{"formula": "ScCo3B2", "sg": "P6/mmm", "case": "+3% uniaxial strain along [11-20]", "xc": "r2SCAN meta-GGA", "atomic volume [Å³ per atom]": 10.2, "lab value": "unstrained ScCo3B2 (P6/mmm): volume = 10.23 Å³/atom (diffraction)"}
{"formula": "Pb4SnSeTe4", "sg": "#12", "case": "+1% [001] uniaxial strain", "xc": "r2SCAN meta-GGA", "E_strain [meV atom⁻¹]": 0.434, "longitudinal stress in uniaxial tension (+) or compression (−) [GPa]": 0.427}
{"formula": "ordered LiInS0.5Te1.5", "sg": "#5", "xc": "MACE-MPA-0 (machine-learned potential)", "bulk modulus B [GPa]": 28}
{"formula": "SbSAt", "sg": "#11", "xc": "r2SCAN meta-GGA", "calculated energy gap [eV]": 1.36}